Calculated properties

- Zr3Zn (Pmmm): WC (remark: without LO-TO splitting) highest zone-center phonon frequency 206 cm⁻¹
- hexagonal PtSn: SOGGA volume 20 Å³ per atom [lab value: volume 19.78 Å³/atom (diffraction)]
- ordered Mg0.25Cd0.75O (#215): DFT-PBEsol bulk modulus 109 GPa
- SnPbSeTe (#5): rMS-RPBEl volume 32 Å³ per atom